Calculated properties

4H-copper (space group P63/mmc)
functional: AM05
wavenumber of the lowest-lying optical phonon at the Brillouin zone centre (negative if imaginary): 88.35 cm-1

Janus SnSSe (space group P3m1)
functional: PBE+D3(BJ)
calculated E_gap: 0.76 eV
measured: SnSSe (alloy, P-3m1): band gap = 1.59 eV (nanostructure, diffuse reflectance)